Calculations on HfZr₂VN₄ in Cm (+1.5% uniaxial strain along [100]) with HISS yield a calculated band-gap energy of 0.00 eV.
With r²SCAN, we obtain for AuBSe₂ in I-42d a CBM effective mass of 0.10 m_e.
With TASK, we obtain for B19 TiAu in Pmma (-0.75% uniaxial strain along [010]) a density of electronic states g(E) within roughly 0.2 eV on either side of the Fermi level of 0.673 states/eV per atom, an average electron speed at the Fermi level of 4.425 10⁵ m/s, a spin polarization around the Fermi energy of 1.87 % and a largest single-site spin moment (m_max) of 1.181 μB. In the lab, unstrained TiAu (orthorhombic Pmma) shows an ordered moment of 0.15 μB (for Ti, neutron diffraction).
With GGA-PBEsol, we obtain for B₅N₃PAs in Imm2 a formation enthalpy of -0.39 eV atom⁻¹.
Calculations on Ba₂MnO₃ in P-3m1 (at 8 GPa) with HSE (remark: doubtful: two programs disagree under PBEsol) yield a unit-cell edge length a of 3.547 Å.
Calculations on TiWS₂Se₂ in P-3m1 (+1% biaxial strain in the (0001) plane) with HSE06+D3(BJ) yield a calculated band-gap energy of 0.00 eV.
With r²SCAN+D3(BJ), we obtain for C₄H₁₀N₄Se₂ in P-1 (at 4 GPa) a CBM effective mass of 1.88 m_e.
With mBEEF, we obtain for Cs₂SnCl₅Br in I4mm (remark: doubtful) a reciprocal of the direction-averaged inverse hole effective mass of 1.844 m_e.